Computed values

Calculations on Sn_Ga in cubic V6PtGa (No. 200) (on 1 of 4 sublattice sites) with HSE06 yield a density of states within about 0.4 eV of the Fermi energy of 0.692 states/eV per atom.

With LDA, we obtain for Mo_Zr in trigonal ZrPdTe4 (No. 164) (on 1 of 4 sublattice sites) a density of states within about 0.4 eV of the Fermi energy of 0.510 states/eV per atom, a spin polarisation in the vicinity of the Fermi level of 1.62 %, a total spin magnetic moment of the cell of 1.798 μB and a maximum spin magnetic moment on a single atom of 1.218 μB.

With HSE06, we obtain for Ru_W⁰ in tetragonal W2Ru5Ir (No. 139) (32-atom supercell, referenced to the pure elements) (remark: doubtful: it includes the strain energy of another functional's geometry) an E_f of 1.48 eV.

Calculations on V_Li⁰ (site 2 of 3) in monoclinic Li5IrO4 (No. 12) (30-atom supercell, referenced to the pure elements) with PBEsol (remark: doubtful) yield an E_f of 2.43 eV.

With HSE06, we obtain for tetragonal Sr2Ir2GaGe (No. 99) a density of states within about 0.4 eV of the Fermi energy of 0.410 states/eV per atom.

Calculations on trigonal ScGe2BiSe5 (No. 156) with vdW-DF3-opt2 yield a density of states within about 0.4 eV of the Fermi energy of 0.228 states/eV per atom.

With LDA, we obtain for Ta_Al in cubic aluminium antimonide (on 1 of 27 sublattice sites) (remark: doubtful: it includes the strain energy of another functional's geometry) a ΔE_sub of 3.40 eV.

With WC, we obtain for Lu_Te (4-fold site) in tetragonal digallium pentatelluride (No. 87) (on 1 of 20 sublattice sites) a calculated largest gap near EF of 0.685 eV and a calculated highest occupied to lowest unoccupied eigenvalue gap of 0.000 eV. In the lab, Ga2Te5 (I4/m) shows a smallest direct gap of 1.36 eV (film, optical absorption corrected for scattering).

Calculations on a (11-20) slab of hexagonal RuPt (No. 187) (d_slab = 8.2 Å) with WC yield a density of states within about 0.2 eV of the Fermi energy of 1.462 states/eV per atom.

Calculations on V_S⁰ (site 6 of 7) in monoclinic Hf2Sn2S7Se (No. 6) (24-atom supercell, referenced to the pure elements) with rVV10 yield an E_f of 1.69 eV.

Calculations on V_Al⁰ (12-fold site) in tetragonal TiRhAl5 (No. 123) (28-atom simulation cell) with mBEEF yield a density of states within about 0.4 eV of the Fermi energy of 0.359 states/eV per atom.

Calculations on tetragonal TiPtAu (No. 129) with PET-OMat-S (machine-learned potential) yield a shear modulus (VRH average) of 57.85 GPa, a VRH Young's modulus of 155.7 GPa, an elastic stiffness constant C11 of 206.3 GPa, an elastic stiffness constant C12 of 173.3 GPa, an elastic stiffness constant C13 of 119.6 GPa and an elastic stiffness constant C33 of 275.9 GPa.

Calculations on a (10-10) slab of hexagonal CaHgSn (No. 186) (d_slab = 4.2 Å) with HSE06 (remark: doubtful: it includes the strain energy of another functional's geometry) yield a specific surface energy of 0.79 J/m².

With r2SCAN+rVV10, we obtain for Mn_Si in tetragonal Nb3Si2 (No. 127) (on 1 of 12 sublattice sites) a ΔE_sub of 1.64 eV.

With optB86b-vdW, we obtain for monoclinic FeCoNi3 (No. 8) a net magnetization of 1.22 μB/atom.

Calculations on V_Ti⁰ in triclinic Ti2Mo8Ge3Si3 (No. 1) (32-atom simulation cell) with PBEsol (remark: doubtful: it relaxed to a cell whose proportions differ from the given one's by over 8%) yield a density of states within about 0.4 eV of the Fermi energy of 0.585 states/eV per atom.

Calculations on orthorhombic CoCuInBi (No. 26) with PBEsol yield a unit-cell parameter a of 3.984 Å, a b-axis length of 5.482 Å, a c lattice constant of 6.441 Å, a calculated density of 10.54 g/cm³, an avg. NN distance rNN of 2.591 Å and a minimum distance between any two atoms of 2.514 Å.

With HSE06, we obtain for V_Cl⁰ in cubic MgInCl3 (No. 221) (40-atom supercell, referenced to the pure elements) (remark: doubtful: it includes the strain energy of another functional's geometry) an E_f of 4.32 eV.

With OFR2, we obtain for tetragonal ScPt2Zn (No. 123) a density of states within about 0.2 eV of the Fermi energy of 0.265 states/eV per atom and an average vF of 7.925 10⁵ m/s.

Calculations on Sr2ZnSb2 (Cmc21) with LDA (remark: doubtful: it includes the strain energy of another functional's geometry) yield a heat of formation of -0.84 eV/atom.

Calculations on a (110) slab of cubic PtPS (No. 198) (d_slab = 8.2 Å) with PBEsol yield a density of states within about 0.2 eV of the Fermi energy of 0.320 states/eV per atom.

Calculations on orthorhombic Ca4Ag2CN (No. 38) with r2SCAN+rVV10 (remark: doubtful: it includes the strain energy of another functional's geometry) yield an enthalpy of mixing ΔH_mix from the Cmcm end members Ca2AgN and Ca2AgC of 3.099 meV per atom.

With rMS-RPBEl, we obtain for V_Zn⁰ in cubic UNi4Zn (No. 216) (24-atom simulation cell) a density of states within about 0.4 eV of the Fermi energy of 1.333 states/eV per atom.

With TM, we obtain for tetragonal IrGaO4 (No. 109) a density of states within about 0.4 eV of the Fermi energy of 0.380 states/eV per atom.

With r2SCAN, we obtain for Sc_i⁰ in monoclinic Y6ScAlN8 (No. 10) (32-atom supercell, referenced to the pure elements) an E_f of 0.63 eV.

Calculations on monoclinic Co2Pt5Ni3 (No. 12) with PBEsol yield a mean atomic volume of 12.9 Å³ per atom.

Calculations on CdMnBr4 (R-3m) with r2SCAN+rVV10 yield a unit-cell parameter a of 3.916 Å and a c lattice constant of 37.72 Å.

With PBEsol, we obtain for a (110) slab of tetragonal magnesium germanium nitride (No. 122) (d_slab = 5.0 Å) a specific surface energy of 1.88 J/m².

Calculations on the (100) surface of Ti2Co (I4/mcm) (5.8 Å film) with HSE06 yield a density of states within about 0.2 eV of the Fermi energy of 0.895 states/eV per atom.

With PET-OMat-S (machine-learned potential), we obtain for the (110) surface of C49 TiSi2 (Cmcm) (10.2 Å film) a specific surface energy of 1.81 J/m².

Calculations on orthorhombic Mn2CoCuZn4 (No. 47) with SevenNet-0 (machine-learned potential) yield a mean atomic volume of 13.0 Å³ per atom.

With r2SCAN+rVV10, we obtain for the (101) surface of SrNi4Ga2 (I4/mcm) (7.9 Å film) a density of states within about 0.2 eV of the Fermi energy of 0.751 states/eV per atom.